Computed values

Measurements on SiO2 (P42/mnm) find an optical gap of 8.75 eV (single crystal, 290 K, optical absorption threshold). At the HSE06 level, low quartz (silica) shows a calculated lowest direct bandgap of 7.727 eV.

As measured, TiFe2 (P63/mmc) has an ordered moment of 1.4 μB (for Fe, the largest, on the 6h site, at 4 K). According to PBE, C14 Laves phase TiFe₂ [P6₃/mmc] has an electronic density of states near the Fermi level (within about 0.4 eV) of 1.114 states/eV per atom, a spin polarization around the Fermi energy of -7.84 % and a maximum local spin moment of 1.558 μ_B.

According to LDA, orthorhombic PdNiGeSi [Pmc2₁] (remark: without LO-TO splitting) has a highest phonon wavenumber at q = 0 (without LO–TO splitting) of 380 cm⁻¹.

Experiment gives ZrO2 (phase not stated) an electron affinity of 2.07 eV. At the PBE level, the (100) surface plane of ferroelectric orthorhombic zirconia (8.0 Å thick film) shows an E_vac − E_CBM of 3.42 eV.